First-principles data

ScIn2GaO6 in R3, rhombohedral, -2% isotropic strain within the (0001) plane | DFT-LDA (remark: doubtful) | hole mass (harmonic mean over directions) 1.713 m_e
Ru2Cl3Br3 in Amm2, +2.4% biaxial strain in the (001) plane | rVV10 | longest distance from Ru to its first shell of neighbours 2.529 Å | strain normal to the (001) plane -1.559 %
SiO2 in C2221, orthorhombic, -4.5% isotropic strain within the (100) plane | Vashishta (force field) | volume 13.3 Å³/atom; vs expt.: unstrained SiO2 (C2221): volume 15.08 Å³/atom (diffraction)
CdAs in P63/mmc, hexagonal | GGA-PBE | formation energy 0.16 eV/atom
YAlO3 in Imma, -2% biaxial strain in the (001) plane | DFT-LDA | hole mass (harmonic mean over directions) 0.945 m_e
AlTaO4 in I-4m2, -1% biaxial strain in the (001) plane | PBE0@PBE | calculated smallest direct gap 5.007 eV
CdZn6Se3Te4 in R3m, +3% biaxial strain in the (0001) plane | Stillinger-Weber (force field) | volume 27.4 Å³/atom
HfTiSi4 in F222, at 2.5 GPa | GGA-PBE | volume 15.1 Å³/atom
AgSbSe2 in P3m1, trigonal | HSE06 hybrid DFT | calculated band gap 0.77 eV; vs expt.: AgSbSe2 (Fm-3m): band gap 0.58 eV (298 K)
GaAlAsSb in R3m, rhombohedral, under 3 GPa | GGA-PBE | lattice constant a 4.155 Å | lattice constant c 20.43 Å | density 4.785 g/cm³ | mean distance to the nearest neighbour 2.508 Å | shortest distance from Al to its first shell of neighbours 2.506 Å | longest distance from Al to its first shell of neighbours 2.646 Å
AgW in Pm-3m | r2SCAN meta-GGA | density of states within about 0.2 eV of the Fermi level 1.172 states/eV per atom | mean Fermi velocity 3.918 10⁵ m/s
HfVSe4 in Cmmm, orthorhombic | MS2 (remark: doubtful: it includes the strain energy of another functional's geometry) | formation energy -0.88 eV/atom
CoFe in Cmmm, orthorhombic, under uniaxial strain of +4.5% in the [100] direction | WC | density of states within about 0.2 eV of the Fermi level 0.940 states/eV per atom | mean Fermi velocity 3.589 10⁵ m/s | spin polarisation near the Fermi level -61.46 % | largest spin moment on one atom 2.595 μB; vs expt.: unstrained CoFe (Pm-3m): ordered moment 2.9 μB (for Fe, ordered alloy, neutron diffraction and magnetometer)
Cs4ZnCl6 in Im-3m, cubic, under uniaxial strain of +1.5% in the [001] direction | GGA-PBEsol | energy relative to the unstrained cell 0.231 meV/atom | uniaxial stress, positive in tension 0.230 GPa
Cu3Al5 in Pm, monoclinic, -3.6% isotropic strain within the (001) plane | EAM (force field) | energy relative to the unstrained cell 43.56 meV/atom | mean in-plane stress, positive in tension -12.90 GPa
MnSbS3 in R-3, rhombohedral | r2SCAN+rVV10 | net magnetic moment 0.00 μB/atom